ZrSi2 in Cmcm, (001) surface, 7.3 Å film by PET-OMat-S (machine-learned potential) => surface energy 1.53 J/m²
CrMoN2 in P6_3/mmc, #194, point defect v_Cr^0, supercell size: 32 atoms, reference: pure elements by MACE-MPA-0 (machine-learned potential) => defect formation energy 0.48 eV
beta-Si3N4 in P63/m, (0001) surface, 7.3 Å film by r2SCAN => electron affinity 3.78 eV [expt.: Si3N4 (amorphous): electron affinity = 2.1 eV]
PtGa4 in Ccce, #68 by PBEsol (remark: doubtful) => density of states within about 0.2 eV of the Fermi level 0.347 states/eV per atom
In4S3Te3 in Cm, #8 by PET-OMat-S+D3(BJ) (machine-learned potential) => energy of formation -0.43 eV per atom
InTe(101) slab in I4/mcm, #140, thickness t = 10.8 Å by PBEsol => surface energy 0.41 J/m²
WMoS2Se2 in Pm, #6 by PBE (remark: doubtful: it includes the strain energy of another functional's geometry) => energy of formation -0.74 eV per atom
wurtzite MgTe(10-10) slab, thickness t = 11.9 Å by PBEsol => ionization potential 5.88 eV
Sc2InGaN4(110) slab in P4/mmm, #123, thickness t = 4.5 Å by PBEsol => mean distance to the nearest neighbour 2.124 Å, distance between the film's outermost nuclei 2.338 Å, shortest distance between two atoms 2.029 Å
SnGe2O6 in C2/c, #15, point defect Bi_Sn, 1/4 substitution by RPBE (remark: doubtful: it includes the strain energy of another functional's geometry) => substitution energy 1.93 eV
4H-ZnSe in P63mc, (10-10) surface, 6.9 Å film by LDA => computed smallest direct gap 1.546 eV [expt.: bulk ZnSe (zincblende, F-43m): band gap = 2.67 eV]
Fe2S3(0001) slab in R-3c, #167, thickness t = 9.1 Å by PBEsol (remark: doubtful) => work function 4.91 eV
Ga2AsN in P-4m2, #115 by PBE => volume 17.5 Å³ per atom
Ti3CoPd2Ge3 in Amm2, (010) surface, 5.7 Å film by r2SCAN => density of states within about 0.2 eV of the Fermi level 0.793 states/eV per atom
TaCoW2 in F-43m, #216, point defect v_W^0 (next to 4 Co and 4 W), supercell size: 32 atoms, reference: pure elements by LDA (remark: not the ground state; doubtful: it includes the strain energy of another functional's geometry) => defect formation energy 2.79 eV
WC-type VN in P-6m2, #187, point defect C_N, 12.5% C-doped by PBE (remark: doubtful) => density of states within about 0.4 eV of the Fermi level 0.349 states/eV per atom
c-BN(110) slab, thickness t = 5.1 Å by HSE06@PBE => computed smallest direct gap 4.936 eV [expt.: BN (hexagonal (layered), P63/mmc): smallest direct gap = 6.42 eV (film, 300 K, photocurrent excitation spectroscopy)]
alpha-Fe, point defect Mo_Fe, 1/32 substitution by PBE (remark: doubtful) => density of states within about 0.4 eV of the Fermi level 0.878 states/eV per atom, spin polarisation near the Fermi level 23.88 %, net spin moment of the cell 64.84 μB, largest spin moment on one atom 2.316 μB
Na4Mg4Sb3P in Cm, neutral Sb-on-P antisite, 48-atom cell by r2SCAN => mean outward shift of the defect site's first shell of neighbours 0.150 Å, largest shift of a host atom 0.216 Å
TiCoBi in F-43m, (110) surface, 6.3 Å film by r2SCAN => electron affinity 4.07 eV
WMo2S3Se3 in Cm, #8 by PBE+D3(BJ) => lattice constant a 12.54 Å, lattice constant b 3.216 Å, lattice constant c 9.695 Å, density 7.060 g/cm³, mean distance to the nearest neighbour 2.443 Å, β of the conventional cell 121.5 °
Ta5NbS4O4 in Pm, #6 by PBE => volume 16.9 Å³ per atom
Al2AsP in P-4m2, #115, point defect Al_As^0, supercell size: 32 atoms, reference: pure elements by PBEsol (remark: doubtful: it includes the strain energy of another functional's geometry) => defect formation energy 3.77 eV
SnSi3Ge4 in R3m, #160, point defect In_Sn, 1/4 substitution by PBE => density of states within about 0.4 eV of the Fermi level 0.082 states/eV per atom